DFT results

Crystal	Space group	Case	experimental value	Functional	Result
Ba3Al5	P63/mmc	-	-	DFT-r2SCAN	theoretical band gap 0.00 eV
Sc3CuGa2	P-3m1	(01-12) surface	-	DFT-r2SCAN	surface energy 1.42 J/m2
tetragonal CsLiZnO2	I-4m2, No. 119	-	-	DFT-r2SCAN	density 5.19 g/cm³; energy above competing phases -25 meV/atom; cohesive energy 3.56 eV/atom
orthorhombic BiRu2O7	I212121, No. 24	-	-	DFT-r2SCAN	formation energy -0.98 eV/atom
orthorhombic ordered MgTe0.2Se0.8	Immm, No. 71	compare: mixture	-	BEEF-vdW against the same mixture relaxed again	energy in BEEF-vdW above the mixture of its competing phases 76 meV per atom
cubic Ti2MoAu	Fm-3m, No. 225	double counting: fixed, bands: pbesol, kelvin: 600	-	PBEsol+DMFT at 600 K with a fixed double counting, paramagnetic	paramagnet's gap by DMFT 0.0 eV; mass enhancement by DMFT 1.14; electronic heat capacity coefficient γ by DMFT, per formula unit 10.9 mJ/(mol K²); paramagnet's largest lasting local moment along one axis by DMFT 0.12 μB; largest instantaneous local moment along one axis by DMFT 1.69 μB
monoclinic CoTaTe2	P21/c, No. 14	double counting: fixed, bands: r2scan, kelvin: 600	-	r2SCAN+DMFT at 600 K with a fixed double counting	magnetic ions' share of the states at the poorer edge of the gap by DMFT, taken as 0 if there is no gap or a wide band sets it 0.00 %
hexagonal HfPtGa	P-62c, No. 190	-	-	DFT-r2SCAN	density 14.26 g/cm³; energy above competing phases -121 meV/atom; cohesive energy 6.00 eV/atom; states at Fermi level 0.34 per eV per atom
orthorhombic La2CoO4	Cmce	-	-	r2SCAN+U	bulk modulus 135 GPa
tetragonal TaGaAl2	I4/mmm, No. 139	(1 0 1) facet	-	DFT-r2SCAN	surface energy 1.87 J/m2
tetragonal Fe3Pt4Ag	P4/mmm, No. 123	-	-	DFT-r2SCAN	net magnetic moment 1.38 μB/atom
orthorhombic CuMnVO4	Cmcm, No. 63	-	volume = 11.67 Å³/atom (293 K, diffraction)	r2SCAN+U	volume 11.6 Å³/atom